Simulation summary

## CuAu-ordered CuAlS2
hybrid DFT (HSE06) results
calculated smallest direct band-gap energy Eg,dir: 2.82 eV
experiment: CuAlS2 (I-42d): band gap 3.35 eV

## Ac2AsSe (space group P4/mmm)
DFT (r2SCAN) results
cell volume per atom: 32 Å³/atom

## Zr6RhGa (space group F4132)
OFR2 results
magnetic moment per atom: 0.0 μB per atom

## Nb3Fe3Al2 (space group R-3m)
DFT (r2SCAN) results
shear modulus: 86 GPa
Young's modulus E: 220 GPa

## (0001) K3DySc2O6 surface (space group P63/mcm)
HSE06, as a correction to r2SCAN results
remark: 4f levels left out
ionization energy of the lowest-energy surface (HSE06): 1.56 eV
E_vac − EC (HSE06): -3.95 eV

## Cu4ZnS3 (space group I-4m2), element: Cu, temperature: 600, vacancies: 0
PET-MAD corrected by r2SCAN, by classical dynamics results
log₁₀ D*_Cu (600 K, perfect crystal, value or upper limit): -5.55 log₁₀ of cm²/s
Ea for Cu diffusion (perfect lattice, DFT-corrected MLIP-MD): 0.31 eV

## In2Se2S (space group R3m)
hybrid DFT (HSE06) results
calculated band-gap energy: 1.6 eV

## MoSeCl (space group P-1), H interstitial defect (H_i)
the study of a defect (r2SCAN+rVV10, against HSE06's band edges) results
energy of formation of the defect with the Fermi energy at the gap centre, in the growth limit that favours it: 2.18 eV